[HISS] Mo3Se4 (R-3), Te substituting for Se (3-fold site), 6.25% Te: computed widest DOS gap near the Fermi level EF = 1.570 eV, computed E_gap (HOMO-LUMO) = 0.112 eV [measured: undoped Mo3Se4 (Chevrel phase, R-3): band gap = 0 eV (a metal, no gap)]
[DFT-LDA] MgZn3Se2Te2 (P3m1), Fe substituting for Zn (next to 1 Se and 3 Te), 1 in 12 (remark: doubtful: it includes the strain energy of another functional's geometry): substitution energy = 1.87 eV
[DFT-LDA] BaMg6Zn4 (P-6m2): DOS within ~0.4 eV of EF = 0.407 states/eV per atom
[vdW-DF3-opt2] orthorhombic AgCa2C (Cmcm, No. 63): computed E_gap = 0.00 eV
[r2SCAN meta-GGA] orthorhombic iridium monoboride (Pnma, No. 62): DOS within ~0.2 eV of EF = 0.105 states/eV per atom
[DFT (PBEsol)] tetragonal Sn6Rh4Ba (I-42m, No. 121), (001) facet, d_slab = 4.8 Å: electron work function = 4.55 eV
[GAM] orthorhombic GaCo4Y2Ge3 (C222, No. 21), Al at the Ge position (4-fold site), sublattice concentration 1/9 (remark: doubtful: it includes the strain energy of another functional's geometry): substitution energy = 0.20 eV
[HSE06 hybrid DFT] monoclinic Rb5Cl4I (C2/m, No. 12), (100) facet, d_slab = 6.8 Å: surface energy σ = 0.29 J m⁻²
[r2SCAN meta-GGA] hexagonal RhYMg (P-62m, No. 189), (10-10) facet, d_slab = 12.5 Å: mean nearest-neighbor separation = 2.742 Å, extent of the slab's atomic coordinates along the surface normal = 11.20 Å, shortest interatomic distance d_min = 2.625 Å
[r2SCAN meta-GGA] tetragonal AlPdMg4 (I422, No. 97), (100) facet, d_slab = 13.4 Å: surface energy σ = 0.97 J m⁻²
[r2SCAN meta-GGA] BaPt2AsSb (P21/m), (010) surface, 4.6 Å film (remark: doubtful): DOS within ~0.2 eV of EF = 0.471 states/eV per atom
[SCAN+rVV10] tetragonal MgLiCsS2 (I-4m2, No. 119), (100) facet, d_slab = 8.3 Å: VBM depth below vacuum = 5.30 eV
[r2SCAN+SOC] rhombohedral AuRh4Ti3 (R-3m, No. 166): DOS within ~0.4 eV of EF = 0.712 states/eV per atom
[PET-OMAD-S+D3(BJ) (machine-learned potential)] BiSb3SeTe5 (Cm): atomic volume = 29.3 A^3/atom
[r2SCAN meta-GGA] SrPdAuSi2 (I-4m2): ΔEf = -0.64 eV per atom
[r2SCAN meta-GGA] hexagonal Nb4GeC2Sb (P-6m2, No. 187): DOS within ~0.4 eV of EF = 0.437 states/eV per atom
[r2SCAN meta-GGA] monoclinic GaCd2AgSe4 (Cm, No. 8), (010) facet, d_slab = 8.4 Å: computed Eg (direct) = 1.550 eV [measured: bulk GaCd2AgSe4 (Pmn21): band gap = 1.7 eV (293 K, optical absorption edge)]
[HISS] Pt2TaMg, slab cut parallel to the (110) plane, ~12 Å thick, outermost Mg replaced by In (remark: doubtful): DOS within ~0.2 eV of EF = 0.369 states/eV per atom
[PET-OMat-S (machine-learned potential)] trigonal AlGa2N3 (P31m, No. 157), neutral Ga vacancy (site 2 of 2), 36-atom cell, chemical potentials of the pure elements: defect formation enthalpy ΔHf = 7.33 eV
[DFT (PBEsol)] orthorhombic WMg3N3 (Cmcm, No. 63), (001) facet, d_slab = 11.1 Å: surface energy σ = 1.09 J m⁻²
[HSE12] tetragonal ZnEuSbF (P4/nmm, No. 129): total magnetic moment per atom = 1.75 μB per atom
[r2SCAN meta-GGA] hexagonal CuAg3 (P6_3/mmc, No. 194): atomic volume = 16.0 A^3/atom
[r2SCAN+SOC] TiMo2SiC4 (P3m1), (11-20) surface, 8.3 Å film: VBM depth below vacuum = 4.23 eV
[MS-PBEl] MoTiC, slab cut parallel to the (11-20) plane, ~8 Å thick, outermost Ti replaced by Hf: electron work function = 3.13 eV
[HSE06 hybrid DFT] monoclinic ZnAgRbSe2 (C2/m, No. 12), Mg at the Zn position, sublattice concentration 1/6: computed widest DOS gap near the Fermi level EF = 2.520 eV, computed E_gap (HOMO-LUMO) = 2.520 eV
[r2SCAN meta-GGA] trigonal tantalum disilicide (P3_212, No. 153), vanadium at the Si position, sublattice concentration 1/18: substitution energy = 1.27 eV
[GAM] monoclinic Al2Cu2Se3Te (C2, No. 5) (remark: doubtful: it includes the strain energy of another functional's geometry): ΔEf = -0.14 eV per atom
[DFT (PBEsol)] monoclinic RhY2Si2 (C2/m, No. 12), (010) facet, d_slab = 6.3 Å: DOS within ~0.2 eV of EF = 0.845 states/eV per atom
[r2SCAN+SOC] monoclinic Pd2Pt8Rh (C2/m, No. 12), (100) facet, d_slab = 6.8 Å: electron work function = 4.99 eV
[r2SCAN+rVV10] monoclinic HfCu2Sr2Se5 (C2/m, No. 12), Co at the Cu position, 16.7% Co-doped: total spin magnetic moment of the cell = 2 μ_B, largest on-site spin moment = 1.929 μ_B
[DFT (PBEsol)] trigonal Cd5MgS4Te2 (P3m1, No. 156), Se at the Te position (next to 4 Cd), sublattice concentration 1/8: substitution energy = -0.56 eV
[MACE-MPA-0 (machine-learned potential)] trigonal BiGaCsH (P3m1, No. 156): bulk elastic modulus = 24 GPa